First-principles data

Q: What does DFT-LDA give for UGe₂ (uranium digermanide) (space group Cmmm, orthorhombic) (+4.5% biaxial strain in the (100) plane)?
A: The theoretical band gap is 0.00 eV.
In experiments on unstrained UGe2 (Cmmm), the band gap is 0 eV (a metal, no gap).

Task: estimate the LDA (VWN) result for Cs₃In₃As₂ (space group R3̄m, rhombohedral).
Answer: theoretical band gap 0.00 eV

Task: estimate the r2SCAN meta-GGA result for W₂CoIrSi₂ (space group R3̄m, rhombohedral).
Answer: volume 15.9 Å³ per atom

Task: estimate the r2SCAN meta-GGA result for HfNbPtS6 (space group P3m1) (+2% uniaxial strain along [11-20]).
Answer: reflectance at 589 nm 36.22 %, refractive index at 589 nm 3.717, extinction coefficient at 589 nm 1.031, refractive index at 193 nm 2.171 and extinction coefficient at 193 nm 1.801

Task: estimate the DFT (PBEsol) result for Zn₂CrO₄ (space group C2/c, monoclinic) (remark: doubtful).
Answer: mean electron effective mass 1.30 electron masses

Q: What does PBEsol+SOC give for CuCr₅Se₈ (space group F4̄3m, cubic)?
A: The net magnetic moment is 1.07 μB per atom.

Task: estimate the r2SCAN meta-GGA result for AgBC₄N₄ (silver tetracyanoborate) (space group P4̄3m, cubic) (+1.6% uniaxial strain along [001]).
Answer: mean electron effective mass 2.56 electron masses

Q: What does r2SCAN meta-GGA give for HgTl₂PbBr₄ (space group C2/m, monoclinic) (-1% biaxial strain in the (100) plane)?
A: The hole mass (harmonic mean over directions) is 0.519 m_e, the energy relative to the unstrained cell is 0.505 meV/atom and the mean in-plane stress, positive in tension is -0.232 GPa.

Task: estimate the mTASK result for C₅H₁₀CdN₄O₄S₂ (space group P2₁2₁2₁, orthorhombic) (at 6 GPa) (remark: doubtful).
Answer: hole mass (harmonic mean over directions) 3.945 m_e

Q: What does DFT (PBEsol) give for CaScPd2As2 (space group P-3m1)?
A: The density of states within about 0.2 eV of the Fermi level is 0.347 states/eV per atom.

Q: What does PBEsol+U give for K₂NiPbO₄ (space group P2/m, monoclinic) (spins ferromagnetic)?
A: The largest spin moment on one atom is 1.695 μB.

Task: estimate the DFT-LDA result for BF₂ (space group P2₁/c, monoclinic).
Answer: theoretical band gap 4.67 eV

Q: What does r2SCAN meta-GGA give for Ni₇Ge (space group P6̄m2, hexagonal) (+2.4% biaxial strain in the (0001) plane)?
A: The theoretical band gap is 0.00 eV.

Task: estimate the rMS-RPBEl result for Sc₃AlGaN₅ (space group Imm2, orthorhombic).
Answer: mean electron effective mass 0.37 electron masses

Q: What does HSE06 hybrid DFT give for Cd₂Zn₄S₅Te (space group P3, trigonal)?
A: The theoretical smallest direct gap is 2.652 eV.

Task: estimate the DFT (PBEsol) result for Ce₂NOCl (space group P2₁/m, monoclinic).
Answer: density 6.158 g/cm³ and mean distance to the nearest neighbour 2.429 Å

Task: estimate the MACE-MPA-0+D3(BJ) (machine-learned potential) result for C₁₂H₁₀Br₂CdN₂O₄ (space group P1̄, triclinic) (remark: doubtful: it relaxed to a cell whose proportions differ from the given one's by over 8%).
Answer: formation energy -0.49 eV per atom

Task: estimate the r2SCAN meta-GGA result for Tl₂MgCl₂I₂ (space group I4/mmm, tetragonal) (at 1.5 GPa).
Answer: shear modulus (Hill average) 13.51 GPa, Young's modulus (Hill average) 35.55 GPa, elastic constant C11 57.44 GPa, elastic constant C12 26.31 GPa and elastic constant C13 17.17 GPa

Task: estimate the r2SCAN meta-GGA result for Ag₅Mg₃ (space group C2/m, monoclinic).
Answer: theoretical band gap 0.00 eV

Q: What does PET-OMat-S (machine-learned potential) give for CoPd₃ (space group Cmmm, orthorhombic)?
A: The formation energy is 0.05 eV per atom.

Task: estimate the DFT (PBEsol) result for CsCl-type InLa (space group Pm3̄m, cubic).
Answer: elastic constant C44 40.92 GPa, Poisson's ratio (Hill average) 0.329, longitudinal speed of sound in a polycrystal 3.407 km/s, transverse speed of sound in a polycrystal 1.718 km/s and elastic Debye temperature 185.7 K

Task: estimate the PET-MAD-S 1.6 (machine-learned potential) result for Li2HgSiSSe3 (space group Cm).
Answer: lowest optical phonon at the zone centre (negative if imaginary) 44.34 cm⁻¹

Task: estimate the PET-OMAD-S (machine-learned potential) result for Ti₄AlC₂S (space group P6̄m2, hexagonal).
Answer: volume 12.9 Å³ per atom

Q: What does DFT (PBEsol) give for CuAgSb₂N₄ (space group I4̄, tetragonal) (remark: without LO-TO splitting)?
A: The highest zone-center phonon frequency is 634 cm⁻¹.